Mn2CsP2 (space group I4/mmm), spins alternating (110) planes / DFT (LDA) / density of states within about 0.4 eV of the Fermi energy: 0.947 states/eV per atom / largest on-site spin moment: 1.903 μ_B; vs lab value: Mn2CsP2 (I4/mmm): ordered moment = 2.94 μB (for Mn, 3.5 K, neutron powder diffraction)
alumina (Al2O3) (space group R-3), +2% uniaxial strain along [0001], other dimensions held / PBE+D3(BJ) (remark: without LO-TO splitting) / highest phonon wavenumber at q = 0 (without LO–TO splitting): 713 cm-1; vs lab value: unstrained Al2O3 (corundum, R-3c): highest zone-centre phonon = 751 cm⁻¹ (ceramic, Raman backscattering)
CoPdFeMn (space group P4mm) / RPBE / magnetic moment: 2.20 μ_B/atom
CdBrI, sheet, +1.6% biaxial strain in its plane / PET-OMat-S (machine-learned potential) / total energy per atom referenced to zero strain: 2.586 meV per atom / average in-plane stress σ_2D (+ tensile, − compressive): 0.488 N/m
silver sulfide iodide (Ag3SI) (space group R3) / r²SCAN+D4 / volume: 23.1 A^3/atom; vs lab value: volume = 23.06 Å³/atom (diffraction)
Pt3Hg (space group Pm-3m), +1.6% biaxial strain in the (111) plane, other dimensions held / DFT (r2SCAN) / calculated band-gap energy: 0.00 eV
Ni2Pd3Co (space group C2/m), -1.5% uniaxial strain along [001] / EAM (force field) / volume: 13.1 A^3/atom
Sc7AlN8 (space group C2/m), +0.5% uniaxial strain along [010] / MACE-MPA-0 (machine-learned potential) / total energy per atom referenced to zero strain: 0.317 meV per atom / uniaxial stress σ (positive in tension): 1.833 GPa
zinc metagermanate (ZnGeO3) (space group C2/c), +1.2% uniaxial strain along [001] / DFT-PBE / volume: 12.7 A^3/atom
Co3Fe (space group Pm-3m) / DFT-PBE / volumetric mass density: 8.665 g/cm^3 / nearest-neighbor distance averaged over all atoms: 2.507 Å / cell parameter a: 3.546 Å / mean bond length between the Co site and its 12 nearest neighbours: 2.507 Å
Sc2PCl3 (space group P4/mmm) / DFT-PBE / bulk elastic modulus: 61 GPa
NiAs-type chromium antimonide (space group P63/mmc), at 10 GPa / DFT (LDA) / volume: 17.1 A^3/atom; vs lab value: CrSb (P63/mmc) at ambient pressure: volume = 19.88 Å³/atom (diffraction)